DFT results

FePTe3, neutral P vacancy in a sheet, 30-atom cell, from the pure elements / DFT-r2SCAN (remark: doubtful: it includes the strain energy of another functional's geometry) / formation energy E_f 0.07 eV
NaAlGe [P4/nmm], (100) facet, 8.4 Å thick / DFT-PBE / mean nearest-neighbor separation 2.758 angstrom / distance between the top and bottom atomic planes of the slab 6.344 angstrom / shortest nearest-neighbor distance 2.510 angstrom
niobium hemicarbide [P-3m1], (10-10) facet, 10.8 Å thick / DFT-PBE / near-Fermi-level density of states (DOS, window half-width ≈ 0.2 eV) 0.701 states/eV per atom
MoReS₄ [Pmma], two-dimensional crystal, layer number N = 1 / PBE+D3(BJ) / formation enthalpy -0.62 eV atom⁻¹
WMoTe₄ [P-6m2], neutral Te_Mo, 24 atoms/cell / rev-vdW-DF2 / mean radial displacement of the defect's first coordination shell (positive outward) 0.271 angstrom / maximum host-atom displacement Δr_max 0.613 angstrom
orthorhombic copper germanium selenide [Imm2], (100) facet, 4.0 Å thick / DFT-PBE / calculated E_g 0.57 eV [experiment: bulk Cu2GeSe3 (Imm2): band gap = 0.78 eV]
BiSb₃Te₆ [Pm] / DFT (LDA) (remark: doubtful: it includes the strain energy of another functional's geometry) / enthalpy of mixing ΔH_mix from the R-3m end members Bi₂Te₃ and Sb₂Te₃ 1.519 meV/atom
BaSrZrTiO₆ [Pmmm] / rigid-ion Morse (force field) / polycrystalline shear modulus in the Voigt-Reuss-Hill approximation 95.28 GPa / Hill Young's modulus E_H 241.3 GPa / highest phonon frequency at q = 0 for the cell used in the calculation 900.9 cm⁻¹
NaCrSe₂ [R-3m] / DFT-PBEsol / maximum site-projected spin moment 2.794 μ_B [experiment: ordered moment = 2.36 μB (for Cr, powder neutron diffraction)]
rock-salt scandium monoantimonide, (001) facet, 5.9 Å thick / PW91 (remark: doubtful) / near-Fermi-level density of states (DOS, window half-width ≈ 0.2 eV) 0.140 states/eV per atom
Ti₂ZnSi [Pmmm], (110) facet, 8.9 Å thick / DFT (LDA) / near-Fermi-level density of states (DOS, window half-width ≈ 0.2 eV) 1.028 states/eV per atom
orthorhombic germanium(II) sulfide [Pnma], two-dimensional crystal, 4-layer stack / rev-vdW-DF2 (remark: doubtful) / hole conductivity effective mass (directional harmonic mean) 0.380 m_e
ThRh₂Si₂ [I4/mmm], (100) facet, 4.1 Å thick / PET-MAD-S 1.6 (machine-learned potential) / surface energy per unit area 1.87 J/m^2
Ba₂TiSnO₆ [P4/mmm] / MACE-MPA-0+D3(BJ) (machine-learned potential) / volume 13.6 Å3/atom
rock-salt magnesium monosulfide [Fm-3m], (001) facet, 12.9 Å thick / BLYP / calculated E_g 2.50 eV
vanadium hemicarbide [P-3m1] / PET-OMat-S (machine-learned potential) / volume 10.9 Å3/atom [experiment: V2C (Pbcn): volume = 10.99 Å³/atom (diffraction)]
β-gallium sesquioxide [C2/m], (100) facet, 11.9 Å thick / vdW-DF2 / electron affinity (EA) 5.29 eV [experiment: electron affinity = 4 eV (single crystal, (100) face, photoemission spectroscopy)]
HfTi₃ [P4/mmm], (110) facet, 10.6 Å thick / DFT-PBE / mean nearest-neighbor separation 2.814 angstrom / distance between the top and bottom atomic planes of the slab 8.562 angstrom / shortest nearest-neighbor distance 2.720 angstrom
WSiC₂ [R3m], (11-20) facet, 9.3 Å thick / DFT-PBE / near-Fermi-level density of states (DOS, window half-width ≈ 0.2 eV) 0.405 states/eV per atom
t-hafnium(IV) oxide, (100) facet, 8.9 Å thick / HSE06@PBE / electron affinity (EA) 1.36 eV [experiment: HfO2 (phase not stated): electron affinity = 2.5 eV]
Si₂AsP [Cm] / PBE+D4 (remark: doubtful) / electron effective mass 0.37 m_e
TaNbN₂, film, in (10-10) orientation,, approximately 10 Å thick, with P on the outermost N sites / DFT (LDA) / vacuum work function 5.16 eV
Co2FeAl [Fm-3m], neutral Fe vacancy, 32-atom cell / DFT-PBEsol / mean radial displacement of the defect's first coordination shell (positive outward) 0.029 angstrom / maximum host-atom displacement Δr_max 0.039 angstrom
Co3Al2Fe [P-3m1] / DFT-PBE / formation enthalpy -0.43 eV atom⁻¹
YScInN₃ [Imm2] / SCAN / calculated largest energy gap near the Fermi level 1.613 eV / calculated electronic gap between occupied and empty levels 1.613 eV
CuPt-ordered Ga₂PAs, (11-20) facet, 6.0 Å thick / HSE06@PBE / electron affinity (EA) 4.58 eV
orthorhombic MgSiN2 [Pna21], (010) surface, 6.5 Å film / HSE06@PBE / electron affinity (EA) 2.43 eV
vanadium(IV) oxide, film, in (100) orientation,, ~9 Å thick / DFT-PBE / length of lattice vector a 2.840 angstrom / b-axis length 4.579 angstrom / mean nearest-neighbor separation 1.846 angstrom / thickness between the outermost atoms 8.900 angstrom
Na₂TaNbO₆ [R3] / MACE-MPA-0+D3(BJ) (machine-learned potential) / bulk elastic modulus 126 GPa
L10 NiFe [P4/mmm], (101) surface, 10.1 Å film / RPBE / magnetic moment 1.67 μB/atom
Ba2CdAs2 [Cmc21] / HSE06@PBE / calculated E_g 1.06 eV
Se [P3121] / revPBE+D3(BJ) / calculated largest energy gap near the Fermi level 0.492 eV / calculated electronic gap between occupied and empty levels 0.492 eV [experiment: band gap = 1.8 eV (grey (trigonal))]